{"formula": "TiSe2Cl2", "sg": "No. 2", "xc": "r²SCAN+D3(BJ)", "ρ_calc [g/cm^3]": 3.948, "avg. NN distance rNN [Å]": 2.363, "a [Å]": 6.325, "unit-cell parameter b [Å]": 6.622, "cell length c [Å]": 6.958, "Ti-site bond length averaged over the 8 nearest neighbours [Å]": 2.579}
{"formula": "Pb2SeTe", "sg": "No. 129", "case": "+0.8% isotropic strain within the (001) plane", "xc": "PET-OMat-S (machine-learned potential)", "volume per atom [Å³ per atom]": 33.3}
{"formula": "intermetallic TaCuAl", "sg": "No. 189", "xc": "DFT-PBEsol", "remark": "without LO-TO splitting", "highest optical phonon frequency at Γ [1/cm]": 329}
{"formula": "La3Y3Li3Mg2Al", "sg": "No. 44", "xc": "DFT-PBEsol", "elastic Debye temperature θD [K]": 247.4}
{"formula": "francium lanthanum indium iodide (Fr2LaInI6)", "sg": "No. 225", "xc": "DD-RSH-CAM", "calculated min. direct gap [eV]": 3.826}
{"formula": "intermetallic Mg3Cd3Pt4Au2", "sg": "No. 139", "xc": "PET-OMat-S (machine-learned potential)", "E_f [eV per atom]": -0.52}
{"formula": "cadmium zinc sulfide (CdZn2S3)", "sg": "No. 156", "xc": "DFT-PBEsol", "remark": "without LO-TO splitting", "highest optical phonon frequency at Γ [1/cm]": 339}
{"formula": "intermetallic Rh3Pt3Au2Zn4", "sg": "No. 139", "case": "[001] axis strained uniaxially by -2.4%", "xc": "DFT-HSE06", "volume per atom [Å³ per atom]": 14.5}
{"formula": "scandium aluminum gallium nitride (Sc2AlGaN4)", "sg": "No. 12", "case": "(001) biaxial strain, ε∥ = +2.4%, ε⊥ = 0", "xc": "DFT-PBEsol", "εs": 49.3}
{"formula": "titanium selenide (Ti2Se)", "sg": "No. 194", "case": "-1.2% isotropic strain within the (0001) plane", "xc": "SevenNet-l3i5 (machine-learned potential)", "strain energy [meV/atom]": 2.635, "mean in-plane normal stress in the tension-positive convention [GPa]": -1.996}
{"formula": "T′-La2CuO4", "sg": "I4/mmm", "case": "+2% biaxial strain in the (110) plane", "xc": "r²SCAN+D4", "volume per atom [Å³ per atom]": 14.7, "experiment": "unstrained La2CuO4 (Cmce): volume = 13.63 Å³/atom (diffraction)"}
{"formula": "RbNa2AgSO", "sg": "No. 31", "xc": "DFT-PBEsol", "one-third of the trace of the high-frequency dielectric tensor": 3.698, "mean long-wavelength refractive index": 1.923}
{"formula": "intermetallic WPt5", "sg": "No. 10", "xc": "TPSS", "calculated band-gap energy [eV]": 0.00}
{"formula": "MgZnSSe", "sg": "No. 160", "case": "-0.8% isotropic strain within the (10-10) plane", "xc": "optB86b-vdW+U", "volume per atom [Å³ per atom]": 22.5}
{"formula": "Cs2SiS3", "sg": "No. 12", "case": "[010] axis strained uniaxially by -1.5%", "xc": "SCAN0", "calculated band-gap energy [eV]": 4.97}
{"formula": "Ba2Lu2AgAuSe2Te4", "sg": "No. 38", "xc": "DFT-r2SCAN", "orientationally averaged effective hole mass (harmonic average) [mₑ]": 0.308}